Compound	Space group	System	Theory	Remark	Result	experiment
rhombohedral Bi3Sb	R3m	-	PBEsol+D3(BJ)	-	computed Eg 0.00 eV	-
monoclinic Ta3WO8	P2/m	-	SevenNet-l3i5 (machine-learned potential)	doubtful: it relaxed to a cell whose proportions differ from the given one's by over 8%; without LO-TO splitting	top zone-centre optical mode 805 cm^-1	-
InGa2P3	Imm2	+1% biaxial strain in the (001) plane	DFT-PBE	-	computed minimum direct band gap 1.247 eV	-
Nb	-	biaxial ε∥ = -0.75%, (001) plane	WC	-	density of electronic states g(E) within roughly 0.2 eV on either side of the Fermi level 1.463 states/eV per atom; average band velocity magnitude at EF 5.778 10⁵ m/s	-
tetragonal ordered Cs0.5K0.5F	P4/mmm	lattice fixed to that of CsRbF2	HSE06@PBE	-	computed Eg 6.79 eV	-
rhombohedral Al2Se2Te	R-3m	lattice fixed to that of Ga2Se2Te	vdW-DF	-	density of electronic states g(E) within roughly 0.2 eV on either side of the Fermi level 0.177 states/eV per atom	-
rhombohedral Ga2Al3P3As2	R3m	biaxial ε∥ = -0.75%, (0001) plane	PET-OMat-S (machine-learned potential)	-	total energy per atom referenced to zero strain 1.309 meV atom⁻¹; mean in-plane normal stress in the tension-positive convention -1.289 GPa	-
trigonal Ga3Al2BN6	P3m1	lattice fixed to that of Sc3Al2BN6	DFT-PBE	-	nearest-neighbor distance averaged over all atoms 1.912 angstrom; average of the 4 shortest interatomic distances from the Ga site 2.019 angstrom	-
NbRu2Al	Fm-3m	-	DFT-PBE	-	bulk modulus B 231 GPa	-
tetragonal Mg3Cu2O4Cl2	I4/mmm	-	DFT (LDA)	-	density of electronic states g(E) within roughly 0.4 eV on either side of the Fermi level 0.147 states/eV per atom	-
trirutile NiTa2O6	-	AFM, alternating (001) planes	LDA (VWN)	-	total magnetic moment per atom 0.00 μB/atom	-
rhombohedral ScAl2InO6	R3	lattice fixed to that of ScInGa2O6	r2SCAN0	-	computed Eg 5.74 eV	-
monoclinic GeSi2N4	Cc	uniaxially strained by +1% along [010]	HSE06@PBE	-	computed Eg 4.61 eV	-
Si	-	-	optB86b-vdW	without LO-TO splitting	top zone-centre optical mode 504 cm^-1	highest zone-centre phonon 520 cm⁻¹ (Raman scattering)
monoclinic ordered Ga0.5Al0.5P	Cm	-	revPBE+D3	doubtful	average electron effective mass 0.23 mₑ	-
PbTi2SiO8	P3m1	at 2 GPa	PBEsol0	-	computed minimum direct band gap 4.212 eV	-
orthorhombic AlB3N4	Pmm2	-	DFT (LDA)	doubtful: it includes the strain energy of another functional's geometry	ΔEf -1.22 eV atom⁻¹	-
rhombohedral BaHgTe2	R-3m	-	DFT-PBEsol	doubtful: the gap is so narrow that the bands may be inverted	direction-averaged hole mass mh (harmonic mean) 0.105 mₑ	-
orthorhombic Ba2YTaF12	C222	-	BLYP	doubtful: it includes the strain energy of another functional's geometry	ΔEf -3.84 eV atom⁻¹	-
rhombohedral CdMnS2	R3m	-	PET-OMat-S (machine-learned potential)	not the ground state	V/N 24.1 Å3/atom	-
Hg4SeS3	P-43m	-	PBEsol+D3(BJ)	-	bulk modulus B 63 GPa	-
hexagonal SiC	P-6m2	-	DFT-PBEsol	-	density of electronic states g(E) within roughly 0.2 eV on either side of the Fermi level 0.285 states/eV per atom; average band velocity magnitude at EF 10.87 10⁵ m/s; ΔE relative to Cm 963.7 meV atom⁻¹	-
trigonal ScAlP2	P3m1	lattice fixed to that of GaAlP2	DFT-PBEsol	-	computed Eg 1.41 eV	-
hexagonal NiB	P63/mmc	biaxial ε∥ = +1%, (0001) plane	DFT-PBEsol	-	strain along the (0001) plane normal -1.130 %	-
wurtzite-derived MgGeN2	-	biaxial ε∥ = +1%, (100) plane	DFT (LDA)	-	computed Eg 2.93 eV	MgGeN2 (Pna21): band gap 4.28 eV (film, optical transmittance)
ThCN	C2/m	-2% biaxial strain in the (100) plane	DFT-r2SCAN	-	low-frequency dielectric constant 19.1	-
orthorhombic SrAl2ZrO6	Imm2	under biaxial strain of +1.6% in the (001) plane, other dimensions fixed	RPBE	-	computed minimum direct band gap 3.503 eV	-
NiSe	P42/mmc	+3% uniaxial strain along [001]	DFT (LDA)	-	average band velocity magnitude at EF 2.035 10⁵ m/s	-
wurtzite CdO	-	-	DFT-PBE	without LO-TO splitting	top zone-centre optical mode 422 cm^-1	CdO (rocksalt, Fm-3m): highest zone-centre phonon 262 cm⁻¹ (infrared measurements)
trigonal Ga3NPAs	P3m1	lattice fixed to that of Al3NPAs	DFT-PBEsol	-	density of electronic states g(E) within roughly 0.2 eV on either side of the Fermi level 0.086 states/eV per atom	-
monoclinic AgHg2GaO4	P2/m	-	DFT-PBEsol	-	average of the 6 shortest interatomic distances from the Hg site 2.659 angstrom	-
hexagonal TaWMoN3	P-6	-	MACE-MPA-0 (machine-learned potential)	-	ΔEf -0.42 eV atom⁻¹	-